| Compound | Space group | System | Functional | Remark | Result | expt. |
|---|---|---|---|---|---|---|
| Ge3S2Te | P-3m1, #164 | - | LDA | - | elastic constant C44 74.86 GPa; ν_H 0.193; longitudinal wave speed c_L in a polycrystal 5.037 km s⁻¹; speed of sound (shear waves, polycrystal) 3.106 km s⁻¹; Debye temperature (elastic) 371.6 K | - |
| GaAlN2 | R3m | +6.75% shear strain between [11-20] and [1-100] | GGA-PBEsol | without LO-TO splitting | highest optical phonon frequency at Γ 709 cm-1 | - |
| Sr2CrGeO6 | Fm-3m, #225 | - | r²SCAN | - | volume per atom 11.2 Å^3/atom | - |
| ordered K0.6Na0.4Cl | Immm, #71 | -0.5% uniaxial strain along [010] | GGA-PBEsol | - | volume per atom 26.7 Å^3/atom | - |
| GeReSe4 | P3m1 | at 0.5 GPa | rev-vdW-DF2 | - | a 3.556 angstrom; c lattice constant 11.74 angstrom; mass per unit volume 7.423 g/cm^3; mean NN distance 2.553 angstrom; average Ge-site bond length (6 nearest neighbors) 2.561 angstrom | - |
| HfZrN2 | P4/mmm | +2% biaxial strain in the (001) plane | GGA-PBE | - | volume per atom 12.3 Å^3/atom | - |
| AuCuSn2 | R-3 | +1% biaxial strain in the (0001) plane | PW91 | - | electronic density of states near the Fermi level (within about 0.4 eV) 0.359 states/eV per atom; strain energy E_s 1.445 meV/atom; average in-plane normal stress (+ tensile, − compressive) 1.098 GPa | - |
| CaLiNiP2 | I-4m2 | - | GGA-PBEsol | - | volume per atom 14.5 Å^3/atom | - |
| SnMgSe2 | P-6m2 | - | r²SCAN | doubtful | electronic density of states near the Fermi level (within about 0.2 eV) 0.058 states/eV per atom | - |
| AlB5P6 | Amm2, #38 | - | PBE+D3(BJ) | - | longest B bond length in the first coordination shell 1.941 angstrom | - |
| KLiPb2Cl6 | P4/mmm, #123 | - | LDA | - | calculated energy gap 1.39 eV | - |
| Fe2CoNi5 | P4/mmm, #123 | - | PW91 | - | magnetic moment per atom 1.32 μB/atom | - |
| Pd4S5F3 | Imm2, #44 | at 6 GPa | GGA-PBE | - | mass per unit volume 5.541 g/cm^3; mean NN distance 2.204 angstrom; minimum first-shell coordination distance d_min of S 2.260 angstrom; longest S bond length in the first coordination shell 2.931 angstrom; relative volume change -19.67 % | - |
| FeSe | - | atomically thin sheet, +3% biaxial strain in its plane | PET-OMat-S (machine-learned potential) | without LO-TO splitting | highest optical phonon frequency at Γ 289 cm-1 | - |
| fluorite-type Al2Cu | - | at 10 GPa | PBE+D3 | - | electronic density of states near the Fermi level (within about 0.2 eV) 0.268 states/eV per atom; average v_F 11.59 10⁵ m/s | - |
| SiO2 | Cc, #9 | +2% uniaxial strain along [010] | non-SCC DFTB (tight binding) | - | volume per atom 14.5 Å^3/atom | unstrained SiO2 (Cc): volume = 14.65 Å³/atom (diffraction) |